Task: estimate the MACE-MPA-0 (machine-learned potential) result for NbVC2 (R-3m).
Answer: average volume per atom 10 Å^3/atom

Q: What does WC give for MnFePd6 (P4/mmm)?
A: The average DOS within approximately ±0.2 eV of the Fermi level is 0.748 states/eV per atom, the spin polarisation of the electronic states near the Fermi level is -18.64 % and the maximum site-projected spin moment is 3.840 μ_B.

Q: What does DFT (LDA) give for rhombohedral RhCo₃Pt (R3m) ((0001) plane strained biaxially by +0.8%)?
A: The net magnetization is 1.1 μB per atom.

Q: What does HSE06@PBE give for matlockite-type BaFBr (P4/nmm)?
A: The theoretical minimum direct band gap is 6.067 eV.
Measurements on it find an optical gap of 7.6 eV (excitation spectrum threshold).

Task: estimate the PET-OMat-S (machine-learned potential) result for monoclinic CaGa₂As₂ (P2₁/c).
Answer: average volume per atom 24 Å^3/atom

Q: What does WC give for Pb2Zn2SeSTe2 (P3m1)?
A: The theoretical bandgap is 0.5 eV.

Q: What does DFT (PBE) give for low quartz (SiO₂)?
A: The cell length a is 5.029 angstrom, the lattice parameter c is 5.518 angstrom, the ρ_calc is 2.476 g/cm³, the mean distance to the closest neighbouring atom is 1.625 angstrom and the shortest interatomic distance involving Si is 1.625 angstrom.
When SiO2 (P3221) is measured, a = 4.912, c = 5.404 Å (diffraction) and the density is 2.65 g/cm³ (β-quartz (low-temperature, trigonal), 298 K).

Q: What does PET-OMAD-S (machine-learned potential) give for tetragonal Ge (I4/mmm)?
A: The stiffness matrix element C44 is 28.57 GPa, the isotropic Poisson ratio (VRH) is 0.287, the HV (empirical estimate) is 4.301 GPa, the longitudinal sound speed in the polycrystalline material is 4.376 km s⁻¹, the polycrystalline transverse sound velocity is 2.392 km s⁻¹ and the ΘD (elastic) is 274.5 K.
In the lab, Ge (Fd-3m) shows a microindentation hardness of 7.644 GPa, a longitudinal speed of sound of 5.41 km/s, a transverse speed of sound of 3.26 km/s and a Debye temperature of 360 K (approximate value). In the lab, Ge (cubic, Fd-3m) shows a Poisson's ratio of 0.278.

Q: What does PET-MAD-S 1.6 (machine-learned potential) give for Ba2ZrTiO6 (Amm2)?
A: The average volume per atom is 14 Å^3/atom.

Task: estimate the r²SCAN+D3(BJ) result for monoclinic Mo₂S₃Se (P2₁/m) ((001) plane strained biaxially by +2.4%).
Answer: strain energy per atom 16.77 meV/atom and mean in-plane stress σ∥ (positive = tensile) 6.002 GPa

Q: What does DFT (PBEsol) give for hexagonal CoPdSi (P6̄2m) (spin-polarized, FM)?
A: The net magnetization is 0.1 μB per atom.

Q: What does GFN1-xTB (tight binding) give for CoNiSi4 (P4/mmm) (-4.5% biaxial strain in the (001) plane) (remark: without LO-TO splitting)?
A: The highest phonon wavenumber at q = 0 (without LO–TO splitting) is 375 cm^-1.

Q: What does DFT (PBEsol) give for monoclinic Ir₃Rh (C2/m) (under +3.38% shear between [100] and [010])?
A: The average DOS within approximately ±0.2 eV of the Fermi level is 0.980 states/eV per atom, the strain energy per atom is 9.689 meV/atom and the stress in shear is 6.530 GPa.

Q: What does SevenNet-l3i5 (machine-learned potential) give for orthorhombic Cd₂Sn₂S₃Te (Pmmm)?
A: The average volume per atom is 25 Å^3/atom.

Q: What does DFT (PBEsol) give for rhombohedral InGaZnO₄ (R3m) (+2% equibiaxial strain in (0001), other strain components zero) (remark: doubtful)?
A: The directionally averaged hole effective mass (harmonic mean) is 0.976 m_e and the strain energy per atom is 10.75 meV/atom.

Q: What does mBJ give for LiCoF4 (P21/c) (+2% uniaxial strain along [010])?
A: The theoretical minimum direct band gap is 3.258 eV.

Task: estimate the r²SCAN+rVV10 result for GaAsP2S6 (R3).
Answer: minimum optical phonon frequency ω_min at the Γ point (imaginary modes negative) 37.04 cm^-1

Task: estimate the GFN1-xTB (tight binding) result for monoclinic Sn₂Ge₃Si₃ (Pm) ((001) plane strained biaxially by +2.4%).
Answer: average volume per atom 26 Å^3/atom

Task: estimate the DFT (PBEsol) result for ZrMoN2 (R-3m) (+1.5% biaxial strain in the (0001) plane).
Answer: cell length a 3.212 angstrom, lattice parameter c 14.66 angstrom, ρ_calc 8.184 g/cm³, mean distance to the closest neighbouring atom 2.215 angstrom, smallest first-neighbour distance of molybdenum 2.210 angstrom and maximum first-shell bond length around molybdenum 2.210 angstrom

Q: What does r²SCAN+D3(BJ) give for δ-GaSe (P63mc) (+1% uniaxial strain along [11-20])?
A: The theoretical bandgap is 1.3 eV.
Experiment gives GaSe (P63mc) a band gap of 3.0 eV (film, 2 layers, 77 K, scanning tunnelling spectroscopy).

Q: What does PET-MAD-S 1.6 (machine-learned potential) give for cubic LiPd₂Sn (Fm3̄m) (remark: without LO-TO splitting)?
A: The highest phonon wavenumber at q = 0 (without LO–TO splitting) is 348 cm^-1.

Q: What does DFT (r2SCAN) give for rock-salt CsCl?
A: The cell length a is 7.003 angstrom, the ρ_calc is 3.256 g/cm³, the mean distance to the closest neighbouring atom is 3.501 angstrom, the smallest first-neighbour distance of chlorine is 3.501 angstrom and the maximum first-shell bond length around chlorine is 3.501 angstrom.
In experiments on it, a = 7.11 Å (β (B1, rock-salt), high-temperature phase, above 730 K) and the density is 3.23 g/cm³ (halite type, high-temperature phase).

Q: What does DFT (PBEsol) give for alpha-PbO2-type SnO2 (Pbcn)?
A: The theoretical minimum direct band gap is 1.353 eV.
Experimentally, SnO2 (Pbcn) has a band gap of 3.74 eV (film, optical transmission).

Task: estimate the DFT (PBE) result for Ag2CuSn (Pm) (+2.4% uniaxial strain along [010]).
Answer: maximum first-shell bond length around silver 3.114 angstrom and strain averaged over the two transverse directions -0.923 %

Q: What does DFT (LDA) give for tetragonal Pb₂SnTiO₆ (P4/mmm)?
A: The ΔHf is -2.2 eV/atom.

Task: estimate the PBE+D3 result for In2PAs (R3m).
Answer: average volume per atom 28 Å^3/atom

Q: What does rev-vdW-DF2 give for PtPdSe2S2 (P21) (+1.5% uniaxial strain along [100])?
A: The strain energy per atom is 2.030 meV/atom and the σ_uniaxial (tensile > 0) is 2.086 GPa.

Task: estimate the PBE+D3(BJ) result for Li4BaN2 (I41/amd).
Answer: theoretical bandgap 0.8 eV

Q: What does DFT (PBE) give for monoclinic CoPt₂NiSi₄ (Pm)?
A: The smallest first-neighbour distance of cobalt is 2.283 angstrom and the maximum first-shell bond length around cobalt is 2.842 angstrom.

Task: estimate the DFT (PBEsol) result for CsKY2Cd2N4 (I-42m) (+1.6% biaxial strain in the (001) plane).
Answer: theoretical bandgap 0.2 eV

Task: estimate the DFT (PBE) result for cubic Pd (Fm3̄m).
Answer: incompressibility 170 GPa
In the lab, it shows a bulk modulus of 180 GPa (fcc).

Q: What does DFT (PBE) give for cubic TaNbW₂ (F4̄3m) (remark: without LO-TO splitting)?
A: The highest phonon wavenumber at q = 0 (without LO–TO splitting) is 231 cm^-1.